Calculated properties

Calculations on Zr2HfSe5S (Cm, No. 8) with DFT-LDA (remark: doubtful: it includes the strain energy of another functional's geometry) yield a ΔE_mix vs. P-31m HfZr2Se6 and P-31m HfZr2S6 of 0.526 meV per atom.
Calculations on Cu2BaSe2 (P-3m1, No. 164) (lattice fixed to that of SrCu2Se2) with HISS+SOC yield a calculated minimum direct band gap of 2.374 eV. When unstrained Cu2BaSe2 (Pnma) is measured, the band gap is 1.63 eV (diffuse reflectance).
With vdW-DF3-opt2, we obtain for ZnZrY2 (P4mm, No. 99) (lattice fixed to that of Sc2ZrZn) a density of electronic states g(E) within roughly 0.2 eV on either side of the Fermi level of 1.028 states/eV per atom and a mean Fermi velocity ⟨vF⟩ of 2.778 10⁵ m/s.
Calculations on B20 NiSi (P213) (+1.2% uniaxial strain along [001]) with HSE06 hybrid DFT yield a density of electronic states g(E) within roughly 0.2 eV on either side of the Fermi level of 0.233 states/eV per atom, an elastic strain energy of 0.159 meV per atom and a uniaxial stress σ (positive in tension) of -0.115 GPa.
With HSE06 hybrid DFT, we obtain for Sn2CaTe3 (Immm, No. 71) (lattice fixed to that of CaPb2Te3) a calculated Eg of 0.9 eV.
With DFT (PBEsol), we obtain for CsSnSe3 (P-1) a volume of 35 Å3/atom.
Calculations on Ni3Sc2Ca (P4/mmm, No. 123) with SevenNet-l3i5 (machine-learned potential) yield a wavenumber of the lowest-lying optical phonon at the Brillouin zone centre (negative if imaginary) of 69.97 cm-1.
Calculations on LaAu5Zn (I-4m2) with HSE06 hybrid DFT yield a formation energy of -0.5 eV/atom.
With DFT (PBEsol), we obtain for Sn5PbSe6 (C2/m, No. 12) (remark: without LO-TO splitting) a highest optical phonon frequency at Γ of 143 cm-1.
With HSE06 hybrid DFT, we obtain for SnRhTi (P6_3/mmc, No. 194) (lattice fixed to that of TiRhGe) a density of electronic states g(E) within roughly 0.2 eV on either side of the Fermi level of 0.388 states/eV per atom.
With r2SCAN meta-GGA, we obtain for Hf2V3Ni (R-3m) a density of electronic states g(E) within roughly 0.2 eV on either side of the Fermi level of 0.874 states/eV per atom.
Calculations on ordered HgSe0.5Te0.5 (P3m1, No. 156) (+1.5% uniaxial deformation along [1-100]) with PET-OMAD-S (machine-learned potential) (remark: without LO-TO splitting) yield a highest optical phonon frequency at Γ of 168 cm-1.
Calculations on ZnHg2Cd2Se5 (R3m, No. 160) (-1.2% (10-10) biaxial strain) with DFT (PBEsol) (remark: without LO-TO splitting) yield a highest optical phonon frequency at Γ of 220 cm-1.
With optB88-vdW, we obtain for CdGe2O5 (C2/c, No. 15) a me* of 0.24 mₑ.
With SG4, we obtain for LaAuZn2In (F222) a volume of 21 Å3/atom.
Calculations on ordered Mg0.5Zn0.5Sc (Cmmm, No. 65) with rVV10 yield a calculated Eg of 0.0 eV.
Calculations on Au4Sn3GeAs4 (P1) with B1WC yield a calculated Eg of 0.5 eV.
With EV93, we obtain for delafossite YCuO2 (R-3m) a calculated Eg of 2.9 eV. Experiment gives YCuO2 (phase not stated) an optical gap of 3.5 eV.
With DFT (PBEsol), we obtain for Sn2HfO4 (P42/mbc) (remark: without LO-TO splitting) a highest optical phonon frequency at Γ of 645 cm-1.
Calculations on PtNa2IBr5 (P1, No. 1) with HSE06+D3(BJ) yield a me* of 1.19 mₑ.
Calculations on beta-aluminium titanate (Cmcm, No. 63) (+1.5% (100) biaxial strain) with r2SCAN meta-GGA yield a maximum first-shell bond length around oxygen of 2.176 angstrom and a strain along the (100) plane normal of -1.250 %.
Calculations on MgCa5Te6 (P31m, No. 157) with PET-OMAD-S (machine-learned potential) (remark: doubtful) yield a volume of 37 Å3/atom.
With r2SCAN meta-GGA, we obtain for Ga2Cu3Dy (P6/mmm, No. 191) a magnetic moment of 0.8 μB/atom.
With DFT (PBEsol), we obtain for BaIrGe (P4/nmm) (-1.5% biaxial strain in the (001) plane) a strain along the (001) plane normal of 2.875 %.